DFT results

Compound, Space group, Case, Theory, Remark, Volume [A^3/atom], observed
cubic ordered Ga₀.₅Al₀.₅P, "F-43m, no. 216", -, MACE-MPA-0 (machine-learned potential), -, 21, -
tetragonal strontium hafnium manganese oxide Sr₃HfMn₂O₉, "P4/mmm, no. 123", -, GGA-PBE, not the ground state, 12, -
orthorhombic bismuth lead hafnium oxide Bi₂PbHfO₆, "Pmm2, no. 25", -, SCAN, -, 17, -
WC-type vanadium mononitride, "P-6m2, no. 187", "ε_[1-100] = +1%, uniaxial", DFT-LDA, -, 8, unstrained VN (Fm-3m): volume 8.77 Å³/atom (diffraction)
tetragonal scandium gallium nitride Sc₂GaN₃, "I4/mmm, no. 139", -, PET-OMat-S (machine-learned potential), -, 11, -
inverse perovskite Ba3PbO, Pm-3m, -1.6% biaxial strain in the (001) plane, RPBE, -, 35, unstrained Ba3PbO (Pm-3m): volume 32.54 Å³/atom (diffraction)
ZrGeSi4N8, Pm, -2.4% biaxial strain in the (001) plane, GGA-PBE, -, 12, -
cubic intermetallic Cu₂IrGa, "Fm-3m, no. 225", under 10 GPa pressure, PET-OMAD-S (machine-learned potential), -, 12, -